Simulation summary

Within r2SCAN, ZrNbSi₂ [No. 166] is found to have a bulk modulus K of 134 GPa.
V [Im-3m] (+0.75% biaxial strain in the (110) plane) was studied in r2SCAN, where its cell volume per atom equals 13 Å³/atom. In experiments on unstrained V (Im-3m), the volume is 13.72 Å³/atom (diffraction).
hexagonal tungsten carbide [No. 187] (biaxially strained by +2% in the (0001) plane) was studied in PBE, where its cell volume per atom equals 11 Å³/atom. In the lab, unstrained WC (P-6m2) shows a volume of 10.38 Å³/atom (diffraction).
Within PET-OMAD-S (machine-learned potential), rhodium dioxide [No. 136] (remark: without LO-TO splitting) is found to have a highest phonon wavenumber at q = 0 (without LO–TO splitting) of 730 cm-1.
Within PBEsol, zinc-blende gallium phosphide [No. 216] (P = 1 GPa) is found to have an average electron effective mass of 0.32 m_0. As measured, GaP (F-43m) at ambient pressure has an electron mass of 0.34 m_e (300 K, optical).
Within GW (G₀W₀@PBE), B3 beryllium telluride (biaxially strained by +3.6% in the (110) plane) is found to have a calculated direct gap Eg,dir of 4.033 eV. Experiment gives unstrained BeTe (F-43m) a smallest direct gap of 4.2 eV.
Within PET-MAD-S 1.6 (machine-learned potential), Cd₂MgS₃ [No. 119] is found to have a mean phonon thermal conductivity κph at a temperature of 300 K of 9.093 W m⁻¹ K⁻¹, a phonon thermal conductivity κph in the plane normal to c at room temperature of 10.06 W m⁻¹ K⁻¹ and a Tr(κL)/3 at room temperature with zero isotopic mass variance of 9.375 W m⁻¹ K⁻¹.
Within PET-OMAD-S (machine-learned potential), ScAu2 [I4/mmm] is found to have a bulk modulus K of 129 GPa.
MgGa₂GeN₄ [No. 82] was studied in HSE06@PBE, where its calculated electronic band gap equals 3.3 eV.
sphalerite (zinc sulfide) (P = 9 GPa) was studied in B3LYP, where its calculated electronic band gap equals 4.1 eV. As measured, ZnS (zincblende, F-43m) at ambient pressure has a band gap of 3.8 eV (direct).
In₂AlN₃ [No. 164] (+1.2% [0001] uniaxial strain) was studied in revPBE, where its average electron effective mass equals 0.17 m_0.
Within PBEsol0, rock-salt barium sulfide [No. 225] is found to have a calculated direct gap Eg,dir of 3.811 eV. Experimentally, it has a smallest direct gap of 3.94 eV (NaCl type, single crystal, 2 K, direct gap at X point).
2H-silver aluminate was studied in r2SCAN, where its calculated direct gap Eg,dir equals 3.021 eV.
macedonite (lead titanate) (biaxially strained by +0.8% in the (001) plane) was studied in optB88-vdW, where its cell volume per atom equals 13 Å³/atom. In the lab, unstrained PbTiO3 (P4mm) shows a volume of 12.68 Å³/atom (298 K, diffraction).
Within PBEsol, Ba3MgS4 [Pm-3m] is found to have a cell volume per atom of 29 Å³/atom.
Li₂MgZnAs₂ [No. 115] was studied in HSE06@PBE, where its calculated electronic band gap equals 1.8 eV.